{"formula": "ordered Sn0.5Ge0.5Se2", "sg": "I-4", "xc": "PET-OMAD-S (machine-learned potential)", "bulk modulus [GPa]": 13}
{"formula": "hcp Ba", "xc": "DFT-r2SCAN", "volume [Å³/atom]": 66.4, "observed": "Ba (Im-3m): volume 63.44 Å³/atom (300 K, diffraction)"}
{"formula": "face-centered cubic Pd", "case": "pressurized to 4 GPa", "xc": "MEAM (force field)", "volume [Å³/atom]": 14.4, "observed": "Pd (Fm-3m) at ambient pressure: volume 14.71 Å³/atom (diffraction)"}
{"formula": "NbRu2Al", "sg": "Fm-3m", "xc": "DFT (LDA)", "volume [Å³/atom]": 14.0, "observed": "volume 14.43 Å³/atom (diffraction)"}
{"formula": "ordered Sc0.5Al0.5N", "sg": "R3m", "xc": "DFT-PBEsol", "electron effective mass [m_e]": 1.76}
{"formula": "Fe3Ag", "sg": "Pm-3m", "xc": "DFT-PBEsol", "density of states within about 0.4 eV of the Fermi level [states/eV per atom]": 0.983, "spin polarisation near the Fermi level [%]": -51.96, "shear modulus (Hill average) [GPa]": 61.89, "Young's modulus (Hill average) [GPa]": 166.5, "highest zone-centre vibration of the computed cell [cm⁻¹]": 278.7, "largest spin moment on one atom [μB]": 2.506}
{"formula": "ordered AlSb0.75As0.25", "sg": "P-43m", "xc": "DFT (LDA)", "electron effective mass [m_e]": 0.17}
{"formula": "beta-CoAl", "xc": "BLYP", "remark": "doubtful", "mean Fermi velocity [10⁵ m/s]": 2.759}
{"formula": "beta-SrSi2", "sg": "I41/amd", "xc": "DFT-PBEsol", "density [g/cm³]": 3.604, "mean distance to the nearest neighbour [Å]": 2.601, "lattice constant a [Å]": 4.391, "lattice constant c [Å]": 13.74, "mean distance from the Sr site to its 12 nearest neighbours [Å]": 3.264, "observed": "density 3.51 g/cm³ (α-ThSi2 type, high-pressure high-temperature synthesised form, X-ray diffraction), a = 4.438, c = 13.83 Å"}
{"formula": "alpha-CsCl", "sg": "Pm-3m", "case": "pressurized to 3 GPa", "xc": "DFT-PBEsol", "remark": "without LO-TO splitting", "highest zone-center phonon [cm-1]": 130, "observed": "CsCl (Pm-3m): highest zone-centre phonon 101 cm⁻¹ (film, far-infrared transmission)"}
{"formula": "3C-SiC", "sg": "F-43m", "case": "-3.6% (001) biaxial strain", "xc": "MEAM (force field)", "volume [Å³/atom]": 9.9, "observed": "unstrained SiC (F-43m): volume 10.35 Å³/atom (diffraction)"}
{"formula": "YAuGe", "sg": "P63mc", "xc": "DFT-PBEsol", "volume [Å³/atom]": 20.3, "observed": "volume 20.52 Å³/atom (diffraction)"}
{"formula": "K4ZnP2", "sg": "R-3m", "xc": "PET-OMAD-S (machine-learned potential)", "volume [Å³/atom]": 33.2, "observed": "volume 34.53 Å³/atom (diffraction)"}
{"formula": "zinc-blende AlP", "sg": "F-43m", "case": "ε_[001] = +2%, uniaxial", "xc": "DFT-PBEsol", "density [g/cm³]": 2.336, "mean distance to the nearest neighbour [Å]": 2.374, "shortest distance from Al to its first shell of neighbours [Å]": 2.374, "longest distance from Al to its first shell of neighbours [Å]": 2.374, "mean transverse strain [%]": -0.665, "observed": "unstrained AlP (cubic, F-43m): density 2.4 g/cm³ (300 K)"}
{"formula": "ScInN2", "sg": "P4/mmm", "xc": "DFT-PBE", "remark": "doubtful", "hole mass (harmonic mean over directions) [m_e]": 0.527}
{"formula": "Zr2HfN3", "sg": "P-3m1", "case": "lattice fixed to that of Zr2TiN3", "xc": "DFT-r2SCAN", "density of states within about 0.2 eV of the Fermi level [states/eV per atom]": 0.279, "Drude plasma energy (mean over directions) [eV]": 8.737, "Drude plasma energy (in the basal plane) [eV]": 8.868, "Drude plasma energy (along c) [eV]": 8.470, "resistivity times mean free path, ρλ (mean over directions) [10⁻¹⁶ Ω m²]": 6.986, "resistivity times mean free path, ρλ (in the basal plane) [10⁻¹⁶ Ω m²]": 6.680}
{"formula": "AgInTe2 chalcopyrite", "xc": "DFT-PBEsol", "shear modulus (Hill average) [GPa]": 14.39, "Young's modulus (Hill average) [GPa]": 38.96, "elastic constant C11 [GPa]": 56.06, "elastic constant C12 [GPa]": 38.62, "elastic constant C13 [GPa]": 38.61, "elastic constant C33 [GPa]": 55.90}
{"formula": "NiAs-type PtBi", "sg": "P63/mmc", "xc": "PET-OMAD-S (machine-learned potential)", "volume [Å³/atom]": 22.6, "observed": "volume 22.13 Å³/atom (diffraction)"}
{"formula": "KNaTe", "sg": "P4/nmm", "xc": "DFT (LDA)", "shear modulus (Hill average) [GPa]": 10.87, "Young's modulus (Hill average) [GPa]": 27.79, "elastic constant C11 [GPa]": 37.92, "elastic constant C12 [GPa]": 8.59, "elastic constant C13 [GPa]": 15.52}
{"formula": "NaAuTe", "sg": "P63/mmc", "xc": "DFT (LDA)", "volume [Å³/atom]": 24.7, "observed": "volume 25.54 Å³/atom (diffraction)"}
{"formula": "rock-salt NbC", "sg": "Fm-3m", "case": "uniaxial [110] strain of +2.4%, laterally clamped", "xc": "DFT-r2SCAN", "remark": "without LO-TO splitting", "highest zone-center phonon [cm-1]": 512, "observed": "unstrained NbC (Fm-3m): zone-centre TO phonon 17 THz (zone-centre optical mode, TO and LO not distinguished)"}
{"formula": "IrAgNiAl3", "sg": "P4mm", "xc": "PET-OMat-S (machine-learned potential)", "volume [Å³/atom]": 14.1}
{"formula": "HfNbC2", "sg": "I41/amd", "case": "on the lattice of HfZrC2", "xc": "DFT-PBEsol", "resistivity at 300 K [μΩ cm]": 36.4}
{"formula": "WVN2", "sg": "P-6m2", "xc": "DFT-PBEsol", "elastic Debye temperature [K]": 718.4}
{"formula": "A15 Mo3Ir", "xc": "DFT-r2SCAN", "lowest optical phonon at the zone centre (negative if imaginary) [cm⁻¹]": 86.19}
{"formula": "ordered Ga0.5In0.5P", "sg": "P3m1", "xc": "PET-OMAD-S (machine-learned potential)", "bulk modulus [GPa]": 69}
{"formula": "PtCu3", "sg": "Pm-3m", "case": "-0.75% biaxial strain in the (111) plane", "xc": "DFT-PBEsol", "remark": "without LO-TO splitting", "highest zone-center phonon [cm-1]": 247}
{"formula": "Sr2H2BrCl", "sg": "P4mm", "xc": "DFT-PBEsol", "volume [Å³/atom]": 19.9}
{"formula": "HfWRuC", "sg": "P-6m2", "case": "lattice fixed to that of HfWAlC", "xc": "DFT-r2SCAN", "density of states within about 0.2 eV of the Fermi level [states/eV per atom]": 0.483}
{"formula": "MgGeN2", "sg": "R-3m", "case": "+1.6% uniaxial strain along [0001], other dimensions held", "xc": "DFT-PBE", "calculated band gap [eV]": 2.07, "observed": "MgGeN2 (Pna21): band gap 4.28 eV (film, optical transmittance)"}
{"formula": "rock-salt TaC", "sg": "Fm-3m", "xc": "DFT-PBEsol", "density of states within about 0.2 eV of the Fermi level [states/eV per atom]": 0.307, "mean Fermi velocity [10⁵ m/s]": 9.836, "shear modulus (Hill average) [GPa]": 228.7, "Young's modulus (Hill average) [GPa]": 562.5, "elastic constant C11 [GPa]": 774.2, "elastic constant C12 [GPa]": 133.9, "observed": "shear modulus 221 GPa, Young's modulus 560 GPa, C11 595 GPa (B1, single crystal, ultrasonics), C12 150 GPa (B1, single crystal, neutron data)"}
{"formula": "AgAuSn", "sg": "I4/mmm", "xc": "DFT-PBEsol", "elastic constant C33 [GPa]": 131.8, "elastic constant C44 [GPa]": 28.51, "Poisson's ratio (Hill average)": 0.384, "longitudinal speed of sound in a polycrystal [km/s]": 3.341, "transverse speed of sound in a polycrystal [km/s]": 1.449, "elastic Debye temperature [K]": 180.4}